Computed values

| compound | space group | system | measured | theory | remark | result |
|---|---|---|---|---|---|---|
| rhombohedral CdZnNi₆O₁₄ | R3 | - | - | PET-OMAD-S (machine-learned potential) | - | bulk modulus 101 GPa |
| MgVN2 | R-3m | - | - | HSE06 | doubtful: it includes the strain energy of another functional's geometry | energy of formation -1.1 eV/atom |
| VWGe4 | C2/m | - | - | r²SCAN | - | energy of formation 0.0 eV/atom |
| In5GaAl3As9 | P1 | middle pair | - | r²SCAN | - | calculated widest gap near the Fermi level 0.834 eV; calculated gap between filled and empty levels 0.834 eV |
| tetragonal Ga₄Ag₃PdBa₂ | P4̄m2 | - | - | r²SCAN | - | volume 23 Å³/atom |
| tetragonal Zn₂AuMg₃ | P4/mmm | Al_Zn, sublattice concentration 1/8 | - | optPBE-vdW | - | density of states within about 0.4 eV of the Fermi level 0.312 states/eV per atom |
| Pd7Au | Fm-3m | Co substituting for Pd (next to 2 Au and 10 Pd), 14.3% Co | - | HSE06 | doubtful | spin polarisation near the Fermi level -51.30 %; net spin moment of the cell 4.254 μB |
| tetragonal BiPd₆Ca | P4/mmm | Eu_Ca, sublattice concentration 1/4 | - | PBEsol | - | density of states within about 0.4 eV of the Fermi level 0.777 states/eV per atom; spin polarisation near the Fermi level 32.51 %; net spin moment of the cell 6.464 μB; largest spin moment on one atom 6.444 μB |
| orthorhombic PtRh₂ | Pnma | - | - | BEEF-vdW | - | density of states within about 0.4 eV of the Fermi level 1.610 states/eV per atom |
| TlAcI | - | V_I⁰ in a sheet, 24-site supercell | - | PBEsol | doubtful | electron affinity 3.6 eV |
| monoclinic InBi₃Se₆(0 1 0) | P2₁/m | film thickness 4.1 Å | - | N12 | - | ionization energy 5.3 eV |
| triclinic Sn₂VBaF₈ | P1̄ | - | - | PBEsol | - | volume 16 Å³/atom |
| orthorhombic W₂Ir₂ZrHf | Imm2 | - | - | HSE06 | - | energy of formation -0.5 eV/atom |
| trigonal AlZnPd₄Zr₂ | P3̄m1 | In_Pd (next to 4 Pd, 3 Zn and 4 Zr), sublattice concentration 1/16 | - | PBEsol | - | density of states within about 0.4 eV of the Fermi level 0.567 states/eV per atom |
| tetragonal Sn₃InSe₄(1 1 0) | P4/mmm | film thickness 8.9 Å | - | r²SCAN | - | density of states within about 0.2 eV of the Fermi level 0.184 states/eV per atom |
| tetragonal ZnSr₄(1 0 1) | I4/m | film thickness 11.2 Å | - | BEEF-vdW | - | density of states within about 0.2 eV of the Fermi level 1.353 states/eV per atom |
| orthorhombic Zr₄N(1 1 0) | Cmce | film thickness 5.6 Å | - | HSE06 | - | density of states within about 0.2 eV of the Fermi level 0.828 states/eV per atom |
| monoclinic Ga₄P₂SbAs | Pm | - | - | TASK | - | mean electron mass 0.14 m_e |
| monoclinic zinc tantalate | C2 | - | - | PET-OMat-S (machine-learned potential) | - | bulk modulus 99 GPa |
| monoclinic V₃TiC₂AsP | Cm | - | - | PET-OMat-S (machine-learned potential) | - | volume 12 Å³/atom |
| monoclinic SnPt₂Sb₃ | Pm | V_Pt⁰ (next to 4 Sb and 2 Sn), 24-atom cell, chemical potentials of the pure elements | - | PBEsol | - | defect formation energy 2.7 eV |
| AgAuB2O4 | C2 | - | - | r2SCAN+D3(BJ) | - | hole mass (harmonic mean over directions) 1.821 m_e |
| rhombohedral AlGa₄N₂P₃ | R3m | - | - | LDA | - | density of states within about 0.4 eV of the Fermi level 0.067 states/eV per atom |
| ScIn2GaN4 | R3m | Si substituting for In (site 2 of 2), 1 in 8 | - | PBEsol | doubtful | substitution energy -0.4 eV |
| orthorhombic silicon diphosphide | Pnma | two-dimensional crystal, number of layers: 1 | bulk SiP2 (Pnma): optical gap 2.06 eV (5.5 K, A-exciton photoluminescence) | HISS | - | calculated band gap 2.6 eV |
| Cs4BeP2 | R-3m | - | - | HSE06 | - | bulk modulus 15 GPa |
| orthorhombic dicalcium plumbide(1 0 0) | Pnma | film thickness 18.4 Å | - | HSE06 | - | ionization energy 2.7 eV |
| TiRuP | P-62m | - | - | LDA | - | density of states within about 0.2 eV of the Fermi level 0.765 states/eV per atom |
| Pd5HgSe | P4/mmm | Cl substituting for Se, 1 in 4 | - | r²SCAN | - | density of states within about 0.4 eV of the Fermi level 0.427 states/eV per atom |
| orthorhombic Au₂RbPSe₄(0 1 0) | I222 | film thickness 12.0 Å | - | r²SCAN | - | surface energy 0.1 J/m2 |
| Cd4S3Se | C2/m | (010) surface, 3.9 Å film | - | PBEsol | - | calculated smallest direct gap 1.020 eV |
| tetragonal Ir₂LaGeP | P4/nmm | - | - | r²SCAN | - | energy of formation -1.0 eV/atom |